AgInMg₂Se₄ in I-42m was studied in r²SCAN+rVV10, where its net magnetization equals 0.0 μ_B/atom.
monoclinic BiO₃Sc (temperature: 300, mass of: Bi, mass: 138.9) was studied in Boltzmann equation in r²SCAN, with Bi's mass set to 138.9, where its directionally averaged κ_L at room temperature from the r2SCAN phonon BTE with one element's mass altered equals 2.56 W/mK, its largest eigenvalue of κ_lat (r2SCAN, phonon BTE, T = 300 K, one element's mass altered) equals 2.92 W/mK, its κ_lat along the lowest-conductivity axis (T = 300 K, BTE, r²SCAN, mass of one atomic species changed) equals 2.35 W/mK, its κ_L,max/κ_L,min at room temperature (r²SCAN, BTE, mass of one element modified) equals 1.24, its r2SCAN BTE isotope-pure κ_ph at room temperature, averaged over directions, with one element assigned a different mass equals 2.56 W/mK and its mean phonon Γ/ω at room temperature (r2SCAN BTE, atomic mass of one species altered) equals 2.97 %.
Within DFT-HSE06, Ag₂CdSiTe₄ in I-42m is found to have a minimum direct CB1–CB2 splitting near the CBM (HSE06, up to 5 eV) of 1.16 eV.
the Nb₂O₅(010) surface in C2 was studied in DFT-r2SCAN (remark: perhaps lowered by a distortion), where its surface energy σ equals 0.8 J m-2.
Within Boltzmann equation in r²SCAN, AlGd₃O in Pm-3m is found to have a ratio of coherence conductivity κ_c to total lattice thermal conductivity κ_L at room temperature (BTE with the r2SCAN functional) of 1.23 % and a mean relative spectral width of the phonon modes at room temperature from Boltzmann transport theory at the r²SCAN level of 0.77 %.
K2LiGaAs2 in Cmce was studied in DFT-r2SCAN, where its atomic volume equals 25 Å3/atom. Experiment gives it a volume of 24.63 Å³/atom (diffraction).
BeO₂Zn in Pna2₁ was studied in r²SCAN+rVV10, where its net magnetization equals 0.0 μ_B/atom.
Within DD-RSH-CAM with spin-orbit coupling, AlAs₂K₂Na in Ibam is found to have a calculated bandgap difference (lowest direct − fundamental, DD-RSH-CAM) of 0.16 eV.
Within DFT-r2SCAN, InPdTb in P-62m is found to have an E_form of -0.9 eV atom⁻¹.
Mg2InN in P63/mmc was studied in DFT-r2SCAN, where its phonon mean free path at which the normalized cumulative κ_L reaches 0.5 (BTE with r2SCAN, T = 300 K) equals 11.4 nm, its fractional four-phonon contribution to the inverse lifetime of heat-carrying phonons at room temperature from Boltzmann transport theory at the r2SCAN level equals 12.2 % and its relative increase in r²SCAN κ_lat at room temperature on removing phonon-isotope scattering equals 5.31 %.
Within Boltzmann equation in the hybrid HSE06, B-site ordered inverse spinel Fe₂NiO₄ in P4₁22 (temperature: 300) (remark: without scattering by spins) is found to have an orientation-averaged phonon thermal conductivity at room temperature calculated with the HSE06 hybrid functional of 25.17 W/mK, a κ_L along the lowest-κ direction at room temperature (HSE06, BTE) of 24.59 W/mK and an anisotropy factor κ_lat(max)/κ_lat(min) at room temperature from the BTE with the HSE06 hybrid functional of 1.07. Experiment gives Fe2NiO4 (inverse spinel, Fd-3m) a thermal conductivity of 3.8 W/(m K) (298 K, approximate value).
Within DFT-r2SCAN, Y3As2Se in Immm is found to have a r2SCAN electron-phonon resistivity at room temperature in the lowest-resistivity direction of 16.31 μΩ cm.
BaMnTeO6 in P312 (temperature: 300) was studied in DFT-HSE06, where its 4ph share of the total scattering rate of heat-carrying phonons at room temperature (HSE06 phonon BTE) equals 6.2 % and its phonon mean-free-path at a normalised accumulated thermal conductivity of 0.5 at room temperature (Peierls–Boltzmann equation, HSE06) equals 25.5 nm.
Mg₃O₄V in P2/c was studied in Boltzmann equation in r²SCAN+U, where its mean relative phonon linewidth at room temperature (BTE, r2SCAN+U) equals 0.66 %.
Within DFT-r2SCAN, KBiO2 in C2/c is found to have a bulk modulus B_0 of 33 GPa.
Within r²SCAN+U, BaCu₄O₁₇P₄Ti in P42₁2 is found to have an E_form of -2.3 eV atom⁻¹.
AlNbPd₂ in P4/mmm was studied in r²SCAN, from the Fermi surface, where its mean plasma frequency equals 5.92 eV.
Within DFT-r2SCAN, the Al₂S₄Sr(112) surface in Fddd is found to have a surface energy σ of 0.6 J m-2.
Within DFT-PBEsol, Ba₄Nb₂₅O₄₀ in P2/m (wavelength: 633, thickness: 10) is found to have a volume-normalized absorption cross-section of a small spherical particle in water, averaged over λ = 400–700 nm of 17.8 μm² per μm³, a volume-normalized absorption cross-section of a small spherical particle in water, averaged over λ = 700–1350 nm of 5.7 μm² per μm³ and a mean interband contribution to Im ε between 800 and 2500 nm of 9.0.
the stannite-type CdCu₂SiTe₄(103) surface was studied in DFT-r2SCAN, where its surface energy σ equals 0.4 J m-2.
Within a model fitted to full electron-phonon transport (PBEsol, on bands fitted to HSE06's), Sr2La2O5 in Cmce (remark: not converged) is found to have an optimized power factor S²σ for electron doping (directional mean, model calibrated on full matrix elements) of 2.5 μW/(cm K²).
The (10-14) surface of Cs4BaI5 in R-3m was studied in DFT-r2SCAN, where its surface energy σ equals 0.1 J m-2.
La₄O₉Sr₃ in Cc was studied in DFT-HSE06 (remark: without LO-TO splitting), where its highest Γ-point phonon frequency equals 522 cm⁻¹.
Within r²SCAN+U, LaMoO3 in Pnma (temperature: 300) is found to have a r2SCAN+U BTE 4ph share of heat-carrying phonon scattering at room temperature of 8.0 % and a Λ_50 (r2SCAN+U phonon BTE, 300 K) of 41.1 nm.
AlB₄BiGa₂O₁₂ in C2 was studied in DFT-r2SCAN, where its crystallographic density D_x equals 5.30 g/cm^3, its energy relative to the most stable decomposition products equals 8 meV atom⁻¹ and its cohesion energy equals 5.93 eV atom⁻¹.
Within DFT-r2SCAN, CMo₂ in P-31m is found to have a minimum over directions of the phonon-limited resistivity ρ at room temperature (r2SCAN, with SOC correction if any) of 48.25 μΩ cm.
Al3VO6 in R3 was studied in r²SCAN+U, where its shear modulus G equals 124 GPa and its elastic modulus (E) equals 319 GPa.
Within r²SCAN+rVV10, AgN₂P in I-42d (temperature: 300) is found to have a c-axis lattice thermal conductivity at room temperature from the Boltzmann transport equation with r2SCAN of 16.58 W/mK.
MnO₆Zr₂ in C2/m was studied in Boltzmann equation in r²SCAN+U (remark: without scattering by spins), where its lattice thermal conductivity anisotropy κ_max/κ_min at room temperature (r2SCAN+U, BTE) equals 1.45, its lattice thermal conductivity along the least conductive direction at room temperature (BTE, r2SCAN+U) equals 11.57 W/mK and its average lattice thermal conductivity at room temperature (r2SCAN+U) equals 14.8 W/mK.
Within DFT-HSE06, Al₆C₃N₂ in R-3m is found to have a calculated band gap of 2.5 eV.
The (101) surface of CuInTe2 in I-42d was studied in DFT-r2SCAN, where its surface energy σ equals 0.4 J m-2.
O₃Rb₃Tl in P2₁/c was studied in the Bethe-Salpeter equation for an X-ray absorption spectrum (on r²SCAN's bands) (remark: at one of O's 3 sites), where its BSE-calculated cross-section σ at the first peak of the oxygen K-edge NEXAFS spectrum equals 1.97 Mb.